DFT results

2H-SiC in P63mc, -0.5% biaxial strain in the (10-10) plane
functional: DFT (PBEsol)
calculated minimum direct band gap: 3.835 eV
measured: unstrained SiC (cubic, F-43m): smallest direct gap = 6.0 eV (300 K)

TiMoVC2 in R3m
functional: PET-OMat-S (machine-learned potential)
formation energy: -0.51 eV atom⁻¹

BN in P-6m2, -3% biaxial strain in the (0001) plane
functional: GFN1-xTB (tight binding)
calculated minimum direct band gap: 4.215 eV
measured: BN (hexagonal (layered), P63/mmc): smallest direct gap = 6.42 eV (film, 300 K, photocurrent excitation spectroscopy)

PdPt3 in Pm-3m
functional: rSCAN
remark: doubtful: the average over energy may be far from the value at the Fermi level itself, and can even change the other way
DOS within ~0.4 eV of EF: 1.457 states/eV per atom

T2-MgAl2C2 in P-3m1, +0.8% biaxial strain in the (11-20) plane
functional: DFT (PBEsol)
polycrystalline longitudinal elastic wave velocity vl: 9.253 km s⁻¹
isotropic aggregate VS: 5.542 km s⁻¹
θD from elastic constants: 808.1 K

half-Heusler ScNiSb
functional: PET-OMAD-S (machine-learned potential)
mean atomic volume: 18.3 A^3/atom

zinc-blende aluminum arsenide in F4̄3m
functional: GW (G0W0@PBE)
calculated energy gap: 2.07 eV
measured: band gap = 2.17 eV (298 K)

rock-salt lithium chloride
functional: DFT (PBE)
νH: 0.236
polycrystalline longitudinal elastic wave velocity vl: 5.349 km s⁻¹
isotropic aggregate VS: 3.144 km s⁻¹
θD from elastic constants: 403.0 K
measured: Poisson's ratio = 0.248 (NaCl structure, polycrystal, 298 K, Voigt-Reuss-Hill average of single-crystal constants, from single-crystal elastic constants), longitudinal speed of sound = 5.26 km/s (298 K), transverse speed of sound = 3.058 km/s (298 K), Debye temperature = 429 K (NaCl structure, from elastic constants, near 0 K)